{"compound": "C5H5BrClN", "space_group": "Pca21", "method": "r²SCAN+rVV10", "calculated minimum direct energy gap [eV]": 3.15}
{"compound": "Bi2Cs5Rb", "space_group": "P-6m2", "method": "HSE06", "calculated minimum direct energy gap [eV]": 0.57, "calculated band gap in the presence of spin-orbit coupling [eV]": 0.00}
{"compound": "orthorhombic CrVO4", "space_group": "Cmcm", "method": "GW (G0W0 from r²SCAN)", "calculated minimum direct energy gap [eV]": 3.36, "calculated band gap in the presence of spin-orbit coupling [eV]": 3.19, "Z(VBM)": 0.69, "spectral weight of the quasiparticle peak at the CBM": 0.71, "measured": "band gap = 2.62 eV (orthorhombic CrVO4-type (phase III), powder, 300 K, optical absorption)"}
{"compound": "bridgmanite (MgSiO3)", "space_group": "Pnma", "method": "GW (G0W0 from r²SCAN)", "calculated minimum direct energy gap [eV]": 9.62, "Z(VBM)": 0.82, "spectral weight of the quasiparticle peak at the CBM": 0.86, "measured": "MgSiO3 (enstatite, Pbca): band gap = 8.8 eV (300 K, normal-incidence specular reflectance)"}
{"compound": "KIn2GaBr4", "space_group": "P2/m", "method": "HSE06", "calculated minimum direct energy gap [eV]": 2.11, "calculated band gap in the presence of spin-orbit coupling [eV]": 2.08}
{"compound": "F7Rb3U", "space_group": "Cm", "method": "HSE06", "calculated minimum direct energy gap [eV]": 3.59}
{"compound": "LaNO5Pb", "space_group": "Cm", "method": "HSE06", "calculated minimum direct energy gap [eV]": 3.47, "calculated band gap in the presence of spin-orbit coupling [eV]": 3.37, "calculated minimum direct band gap with spin-orbit coupling [eV]": 3.49}
{"compound": "As2CuO6", "space_group": "C2/c", "method": "HSE06", "calculated minimum direct energy gap [eV]": 3.87}
{"compound": "CdGa4SSb4", "space_group": "R3m", "method": "GW (G0W0 from r²SCAN)", "calculated minimum direct energy gap [eV]": 0.74, "Z(VBM)": 0.75, "spectral weight of the quasiparticle peak at the CBM": 0.76, "calculated band gap in the presence of spin-orbit coupling [eV]": 0.53, "calculated minimum direct band gap with spin-orbit coupling [eV]": 0.53}
{"compound": "O12PbPu3Rb2", "space_group": "R-3m", "method": "HSE06", "calculated minimum direct energy gap [eV]": 2.79}
{"compound": "AlCl8Nb", "space_group": "Cmcm", "method": "HSE06", "calculated minimum direct energy gap [eV]": 3.29, "calculated band gap in the presence of spin-orbit coupling [eV]": 3.25}
{"compound": "GaN5O14", "space_group": "I-4", "method": "HSE06", "calculated minimum direct energy gap [eV]": 3.86, "calculated band gap in the presence of spin-orbit coupling [eV]": 3.81}
{"compound": "CrS3U", "space_group": "Pnma", "method": "HSE06", "calculated minimum direct energy gap [eV]": 0.39}
{"compound": "SrMnO2Br", "space_group": "Cmcm", "method": "HSE06", "calculated minimum direct energy gap [eV]": 4.90}
{"compound": "Br6Ti2Tl", "space_group": "C2/m", "method": "HSE06", "calculated minimum direct energy gap [eV]": 0.81, "calculated band gap in the presence of spin-orbit coupling [eV]": 0.78}
{"compound": "Br4Y", "space_group": "C2/m", "method": "HSE06", "calculated minimum direct energy gap [eV]": 3.37, "calculated band gap in the presence of spin-orbit coupling [eV]": 3.25}
{"compound": "Na3NdTm2Se6", "space_group": "C2/m", "method": "HSE06", "remark": "4f levels left out", "calculated minimum direct energy gap [eV]": 3.12}
{"compound": "BaOSeZn", "space_group": "Cmcm", "method": "HSE06", "calculated minimum direct energy gap [eV]": 3.00, "calculated band gap in the presence of spin-orbit coupling [eV]": 2.97}
{"compound": "NaGdTiO4", "space_group": "P4/nmm", "method": "r2SCAN", "calculated minimum direct energy gap [eV]": 3.00}
{"compound": "La2O5Tc", "space_group": "I4/m", "method": "HSE06", "calculated minimum direct energy gap [eV]": 1.96, "calculated band gap in the presence of spin-orbit coupling [eV]": 1.90}
{"compound": "C9H5BrO2", "space_group": "P2_1", "method": "r²SCAN+rVV10", "calculated minimum direct energy gap [eV]": 3.23}
{"compound": "C11H16Cl2N2OPd", "space_group": "C2", "method": "r²SCAN+rVV10", "calculated minimum direct energy gap [eV]": 2.52}
{"compound": "AgC2F6O6S2", "space_group": "P-1", "method": "GW (G0W0 from r²SCAN)", "calculated minimum direct energy gap [eV]": 2.30, "Z(VBM)": 0.68, "spectral weight of the quasiparticle peak at the CBM": 0.67}
{"compound": "tephroite (Mn2O4Si)", "method": "HSE06", "calculated minimum direct energy gap [eV]": 3.79}